Calculated properties

According to r²SCAN+rVV10, triclinic WS8Cl6 (space group P-1, #2) has a mean atomic volume of 25.1 A^3/atom. Experimentally, WS8Cl6 (P-1) has a volume of 25.84 Å³/atom (diffraction). According to r2SCAN, Ti4WRu5 (space group P4/mmm) has a CIE L* of 81, a color coordinate a* of 0.00, a CIE 1976 b* coordinate of -4 and a chroma C* of 4. According to r²SCAN+rVV10, monoclinic CuSrKBr4 (space group P21/m, #11) has a mean atomic volume of 29.6 A^3/atom. At the r²SCAN+rVV10 level, triclinic NpPbAg2Br8 (space group P-1, #2) shows a saturation magnetisation μ_0M_s of 0.093 T. At the r²SCAN+rVV10 level, monoclinic C6H4Cl2N2O2 (space group P21/c, #14) shows a C 2p orbital occupancy per atom of 2.6, a band center ε_2p − E_VBM of occupied C states of -5.48 eV, a H 1s orbital occupancy per atom of 0.6, a band center ε_1s − E_VBM of occupied H states of -7.03 eV, an O 2p orbital occupancy per atom of 4.4 and a band center ε_2p − E_VBM of occupied O states of -3.95 eV. According to r2SCAN, Y2Pt9Ge (space group P4/mmm) has a mean net atomic charge of Y from Bader analysis of 1.81 e, a mean net atomic charge of Pt from Bader analysis of -0.49 e and a mean net atomic charge of Ge from Bader analysis of 0.81 e. According to r2SCAN, tetragonal CuMg4Sc5 (space group P4/mmm, #123) has a N_3d(EF) of Sc in states/(eV·Sc atom) of 1.19 and a N_3d(EF) of Cu in states/(eV·Cu atom) of 0.13. At the r2SCAN level, orthorhombic MgF2 (space group Imma, #74) shows a B/G of 4.62, a vl of 6.02 km s⁻¹, a shear-wave speed cs of 2.47 km s⁻¹, a mean acoustic wave velocity of 2.79 km s⁻¹, a Debye temperature (ΘD) of 317 K and an amorphous limit of the lattice thermal conductivity of 0.89 W m⁻¹ K⁻¹. Measurements on MgF2 (P42/mnm) find a Debye temperature of 626 K (single crystal, 173 K, from elastic constants). Measurements on MgF2 (rutile, P42/mnm) find a longitudinal speed of sound of 7.41 km/s (polycrystal, 298 K, ultrasonic pulse) and a transverse speed of sound of 4.164 km/s (polycrystal, 298 K, ultrasonic pulse). At the r2SCAN level, orthorhombic DyCeS3 (space group Pnma, #62) shows a minimum Dy–S interatomic distance of 2.74 angstrom and a minimum Ce–S interatomic distance of 2.83 angstrom. According to r²SCAN+rVV10, trigonal Sn2Cu2Ca3P4 (space group P-3m1, #164) has a Cu 3d orbital occupancy per atom of 9.8, a DOS-weighted average of E − EF over occupied Cu 3d states of -3.76 eV, a Sn 5s orbital occupancy per atom of 1.7, a DOS-weighted average of E − EF over occupied Sn 5s states of -6.93 eV, a Sn 5p orbital occupancy per atom of 2.1 and a P 3p orbital occupancy per atom of 4.4. According to r²SCAN+rVV10, monoclinic ordered La3PTe1.5Se0.5 (space group C2/m, #12) has a N_5d(EF) of La in states/(eV·La atom) of 0.59, a N_4f(EF) of La in states/(eV·La atom) of 0.10, a N_3p(EF) of P in states/(eV·P atom) of 0.057, a N_5s(EF) of Te in states/(eV·Te atom) of 0.002, a N_5p(EF) of Te in states/(eV·Te atom) of 0.065 and a N_4p(EF) of Se in states/(eV·Se atom) of 0.034. At the r²SCAN+rVV10 level, orthorhombic GaBiSr2S5 (space group Cmc21, #36) shows a B/G of 1.93, a vl of 4.31 km s⁻¹, a shear-wave speed cs of 2.38 km s⁻¹, a mean acoustic wave velocity of 2.65 km s⁻¹, a Debye temperature (ΘD) of 273 K and an amorphous limit of the lattice thermal conductivity of 0.60 W m⁻¹ K⁻¹. According to r2SCAN, ScNiZn4 (space group C2/m) has an ε″ (interband, 0.5 eV) of 97, an ε″ (interband, 0.75 eV) of 58, an ε″ (interband, 1 eV) of 43, an ε″ (interband, 1.25 eV) of 32, an ε″ (interband, 1.5 eV) of 24 and an ε″ (interband, 2 eV) of 18. According to HSE06, hexagonal Nb3SnSe6 (space group P63/mcm, #193) has a calculated band gap of 0.00 eV. According to r2SCAN, orthorhombic NiY2Ge6 (space group Amm2, #38) has an elastic stiffness constant C44 of 63.7 GPa, an elastic stiffness constant C55 of 54.1 GPa and an elastic stiffness constant C66 of 68.6 GPa. According to r²SCAN+rVV10, monoclinic C10H20ClNO3 (space group Cc, #9) has a ⟨V_Bader⟩(C) of 7.4 Å^3, a ⟨V_Bader⟩(H) of 5.5 Å^3, a ⟨V_Bader⟩(O) of 17.0 Å^3, a ⟨V_Bader⟩(N) of 7.3 Å^3 and a ⟨V_Bader⟩(Cl) of 34.1 Å^3.